DFT results

[MACE-MPA-0 (machine-learned potential)] Ti3C2Ge in P6_3/mmc, ε_biax = -1.5% in the (0001) plane: strain energy E_s = 7.940 meV per atom, mean in-plane stress (negative in compression) = -7.065 GPa
[LDA] YGaAl2N4 in C2/m, -0.5% [100] uniaxial strain: volume per atom = 9.9 Å³/atom
[SevenNet-l3i5 (machine-learned potential)] InYTeSe in Ima2 (remark: without LO-TO splitting): maximum zone-center phonon frequency (no LO-TO splitting) = 199 cm-1
[MACE-MPA-0 (machine-learned potential)] HfNbSi2 in Pmmm: formation energy from the elements = -0.38 eV atom⁻¹
[Stillinger-Weber (force field)] wurtzite CdSe: bulk elastic modulus = 54 GPa; vs observed: bulk modulus = 53 GPa (wurtzite)
[MACE-MPA-0 (machine-learned potential)] Mg2HfGeO6 in R3: shear modulus (VRH average) = 82.88 GPa, Hill-averaged Young's modulus = 210.0 GPa, elastic tensor component C11 = 276.0 GPa, elastic tensor component C12 = 111.9 GPa, elastic tensor component C13 = 81.21 GPa, elastic tensor component C33 = 255.1 GPa
[PET-OMAD-S (machine-learned potential)] K2RbBiCl6 in Fm-3m: volume per atom = 37.2 Å³/atom
[vdW-DF2] Sn3SiO8 in R-3, ε_biax = +2.4% in the (0001) plane: electron effective mass = 0.14 m0
[PBE+U] Cu2CrOF4 in Cmcm: magnetic moment per atom = 0.25 μB per atom
[PET-OMAD-S (machine-learned potential)] HfGe2 in Cmcm, -1% biaxial strain in the (001) plane: strain energy E_s = 1.895 meV per atom, mean in-plane stress (negative in compression) = -1.740 GPa
[PBEsol] Hf5SiN8 in R-3m, at a pressure of 5 GPa: cell parameter a = 6.273 angstrom, c lattice constant = 14.72 angstrom, crystallographic density D_x = 10.25 g/cm³, mean NN distance = 2.013 angstrom, minimum first-shell distance around Hf = 1.969 angstrom, first-shell Hf bond distance (max.) = 2.154 angstrom
[PBE] NiO, 2D slab: D(E) averaged from about 0.4 eV below to about 0.4 eV above E_F = 0.900 states/eV per atom, near-E_F spin polarization = -48.35 %, max. atomic spin moment m_s = 0.871 μ_B
[PBEsol] rutile SnO2, -2% [100] uniaxial strain: electron effective mass = 0.18 m0; vs observed: unstrained SnO2 (P42/mnm): electron mass = 0.3 m_e (density-of-states)
[HSE06] half-Heusler TiCoAs, at a pressure of 5 GPa: calculated direct band gap = 2.996 eV
[PBE] TiFe3 in P4/mmm (remark: doubtful): D(E) averaged from about 0.2 eV below to about 0.2 eV above E_F = 0.648 states/eV per atom, ⟨v_F⟩ = 3.367 10⁵ m/s, near-E_F spin polarization = -1.37 %, max. atomic spin moment m_s = 2.415 μ_B
[PBE] BiGaN2 in R-3m: D(E) averaged from about 0.2 eV below to about 0.2 eV above E_F = 0.068 states/eV per atom